{"compound": "NaHf2N3", "space_group": "P-3m1", "system": "+0.5% biaxial strain in the (0001) plane", "method": "r²SCAN", "remark": "without LO-TO splitting", "maximum zone-center phonon frequency (no LO-TO splitting) [cm⁻¹]": 646}
{"compound": "ZnRu3SiGe", "space_group": "I4/mmm, no. 139", "method": "BEEF-vdW", "electronic density of states near the Fermi level (within about 0.4 eV) [states/eV per atom]": 0.647}
{"compound": "orthorhombic OsB2", "space_group": "Pmmn, no. 59", "system": "(001)-plane biaxial strain: +1%", "method": "WC", "electronic density of states near the Fermi level (within about 0.2 eV) [states/eV per atom]": 0.208}
{"compound": "Ca-Pd-Ag-Zn compound CaPd2AgZn2", "space_group": "P-3m1, no. 164", "method": "AM05", "electronic density of states near the Fermi level (within about 0.2 eV) [states/eV per atom]": 0.404}
{"compound": "LiZrPdIn", "space_group": "F-43m", "method": "PET-OMAD-S (machine-learned potential)", "remark": "without LO-TO splitting", "maximum zone-center phonon frequency (no LO-TO splitting) [cm⁻¹]": 376}
{"compound": "NiO2F2", "space_group": "P-1, no. 2", "system": "+2.4% [010] uniaxial strain", "method": "vdW-DF", "strain energy [meV atom⁻¹]": 1.365, "tension-positive uniaxial stress [GPa]": 1.593}
{"compound": "1T-NbSe2", "system": "+1.5% [1-100] uniaxial strain", "experiment": "unstrained NbSe2 (P-6m2): volume 22.24 Å³/atom (diffraction)", "method": "rVV10", "volume per atom [A^3/atom]": 23}
{"compound": "ordered GaP0.2As0.8", "space_group": "I-4m2, no. 119", "system": "(001)-plane biaxial strain: -0.8%", "method": "HSE06", "lowest zone-center optical phonon frequency (negative if imaginary) [cm⁻¹]": 64.84}